First-principles data

1. LaPdZnGa2 [F222]: PET-OMat-S (machine-learned potential) volume 20.1 Å³/atom
2. ZrCoGe2Si2 [R3m]: AM05 volume 16.0 Å³/atom
3. rhenium trioxide [P6322]: r2SCAN volume 11.3 Å³/atom [observed: ReO3 (Pm-3m): volume = 13.02 Å³/atom (diffraction)]
4. PbBe4SSe4 [I-4m2]: HSE06 volume 19.6 Å³/atom
5. tin tetrafluoride [I-43m]: rVV10 (remark: doubtful: two programs disagree under rVV10) volume 13.8 Å³/atom [observed: SnF4 (I4/mmm): volume = 13.01 Å³/atom (diffraction)]
6. NaAgBr2 [R-3m]: PET-OMat-S (machine-learned potential) volume 26.2 Å³/atom
7. K2RbOBr [P4/mmm]: PBEsol volume 29.3 Å³/atom
8. ScTiP2 [R-3m]: PBEsol volume 16.4 Å³/atom
9. Ba2ZrPdO6 [Fm-3m]: optB88-vdW volume 14.1 Å³/atom
10. In2Br5Cl [P1]: HSE06+D3 volume 31.9 Å³/atom
11. TaTi2SiC4 [P3m1], uniaxial strain ∥ [0001]: -2.4%: MACE-MPA-0 (machine-learned potential) volume 12.6 Å³/atom
12. Cu2NiSiO4 [P2/m], uniaxial strain ∥ [001]: +0.8%: AM05+U volume 9.8 Å³/atom
13. BaMn2Bi2 [I4/mmm], under an applied pressure of 1 GPa: r2SCAN volume 29.2 Å³/atom
14. Ca2MgTe3 [P-3m1]: LDA volume 28.4 Å³/atom
15. Ba2ScAsS2O4 [I4/mmm]: r2SCAN volume 16.6 Å³/atom
16. platinum diselenide [R-3m], under an applied pressure of 2 GPa: rVV10 volume 22.4 Å³/atom [observed: PtSe2 (P-3m1) at ambient pressure: volume = 20.18 Å³/atom (diffraction)]
17. NiPtAl4 [P4/mmm]: EAM (force field) volume 16.9 Å³/atom
18. Sr2Se3 [I41md], under an applied pressure of 4 GPa: LDA volume 24.4 Å³/atom
19. Zr2CuAl2 [P4/mbm]: EAM (force field) volume 18.5 Å³/atom
20. BiSO [I4/mmm]: HSE06 volume 18.8 Å³/atom
21. CaPdAg4 [F-43m], +1% biaxial strain in the (111) plane: r2SCAN volume 19.4 Å³/atom
22. MgHgBe2Te4 [P3m1]: r2SCAN volume 28.3 Å³/atom
23. Li4HgP2 [R-3m]: PET-OMAD-S (machine-learned potential) volume 18.4 Å³/atom
24. α-cadmium diphosphide: r2SCAN volume 23.3 Å³/atom [observed: volume = 23.07 Å³/atom (diffraction)]